DFT results

1. Pd4Bi3 (I4/mmm), (101) surface, 7.0 Å film: HSE06 hybrid DFT computed band gap 0.0 eV
2. (010) PbSnSSe surface (P2₁/m), 6.3 Å slab: HSE06 hybrid DFT computed band gap 1.0 eV
3. In₂ZrSe₃ (P2₁/m): rVV10 computed band gap 0.0 eV
4. ScSeS (C2/m), (110) surface, 14.5 Å film: HSEsol computed band gap 1.4 eV
5. Pb₃STe₂ (C2/m): HISS computed band gap 1.1 eV
6. (110) ordered Ga₀.₅Al₀.₅Sb surface (I4̄2d), 13.0 Å slab: HISS+SOC computed band gap 1.2 eV
7. AlInGa6Te6Se2 (Cm): rev-vdW-DF2 computed band gap 0.3 eV
8. RhIr₃ (Fmmm): r2SCAN meta-GGA computed band gap 0.0 eV
9. (0001) FeCuO₃ surface (R3̄), 9.1 Å slab: DFT (PBEsol) (remark: not the ground state) computed band gap 0.0 eV
10. Sr2BeP2 (Cmc21): HSEsol+SOC (remark: doubtful) computed band gap 0.2 eV
11. Ag₂CdP₂S₆ (C2/c), nanosheet, layer number N = 1: HSE06+D3 computed band gap 3.2 eV; vs experimental value: bulk Ag2CdP2S6 (C2/c): band gap 2.49 eV (298 K, diffuse reflectance)
12. (100) stannite Ag₂CdGeSe₄ surface, 8.8 Å slab: HISS+SOC computed band gap 1.5 eV